Calculated properties

We ran rVV10 on Ti3AlN4 [R-3m] (remark: doubtful: it includes the strain energy of another functional's geometry) and found that its E$_{form}$ is -1.60 eV per atom. We ran PW91 on NiCoSbI [P3m1, no. 156] and found that its mean density of states in a window of roughly ±0.2 eV centred on E$_{F}$ is 0.750 states/eV per atom, its avg. Fermi velocity v$_{F}$ is 2.357 10⁵ m/s, its spin polarization ratio near the Fermi energy is -25.20 % and its max. atomic spin moment m$_{s}$ is 1.698 μB. When TiCe$_{2}$O$_{6}$ [P-3m1, no. 164] is calculated with GGA-PBEsol, the lowest q = 0 optical phonon frequency ν$_{opt}$ (minus sign if imaginary) is -253.6 cm⁻¹. When WSeTe [P-3m1, no. 164] is calculated with GW (G₀W₀@PBE), the computed direct gap E$_{g}$,dir is 1.525 eV. We ran mBJ on defect chalcopyrite HgAl2Se4 [I-4] (+1.5% biaxial strain in the (110) plane) and found that its computed direct gap E$_{g}$,dir is 2.274 eV. We ran GGA-PBEsol on Cd3Zn3S5Se [Cm] (+1% biaxial strain in the (001) plane) and found that its largest Se–ligand distance in the first coordination shell is 2.602 Å and its strain component in the direction normal to (001) is -0.958 %. When Co$_{8}$Mo$_{3}$Ti [P-4m2, no. 115] (-1% biaxial strain parallel to (001)) is calculated with PET-OMat-S (machine-learned potential), the V/N is 11.9 A^3/atom. We ran PBE+D3(BJ) on Nb$_{3}$VS$_{4}$Se$_{4}$ [P-3m1, no. 164] and found that its mean density of states in a window of roughly ±0.4 eV centred on E$_{F}$ is 0.546 states/eV per atom, its spin polarization ratio near the Fermi energy is 3.40 % and its max. atomic spin moment m$_{s}$ is 0.684 μB. We ran HSE06 on H$_{12}$CuGeN$_{2}$O$_{6}$ [P-1, no. 2] and found that its max. atomic spin moment m$_{s}$ is 0.707 μB. We ran GGA-PBEsol on LiSi$_{2}$ [I4/mcm, no. 140] and found that its mean density of states in a window of roughly ±0.2 eV centred on E$_{F}$ is 0.322 states/eV per atom. When B$_{2}$NP [Imm2, no. 44] is calculated with rVV10, the V/N is 12.9 A^3/atom. When mackinawite (iron monosulfide) [P4/nmm, no. 129] (in the unit cell of FeSe) is calculated with rVV10 (remark: doubtful), the incompressibility is 22 GPa. Experimentally, unstrained FeS (P-62c) has a bulk modulus of 73 GPa (300 K, compression data). We ran GGA-PBEsol on α-gallia [R-3c, no. 167] (+1.5% axial strain in the [1-100] direction) and found that its energy difference ΔE with respect to the unstrained lattice is 1.785 meV per atom and its uniaxial stress (tension positive) is 4.030 GPa. We ran PET-OMat-S (machine-learned potential) on ZnHgSeTe [Pmm2] and found that its incompressibility is 42 GPa. When Sb$_{5}$As$_{3}$ [Cm, no. 8] is calculated with PET-MAD-S 1.6 (machine-learned potential) (remark: doubtful: it relaxed to a cell whose proportions differ from the given one's by over 8%), the V/N is 29.5 A^3/atom. When Cd$_{3}$MgS$_{4}$ [Amm2, no. 38] is calculated with GGA-PBE, the cell length a is 4.155 Å, the cell parameter along the b axis is 8.302 Å, the lattice constant c is 11.73 Å, the volumetric mass density is 4.021 g/cc and the average nearest-neighbor distance is 2.518 Å.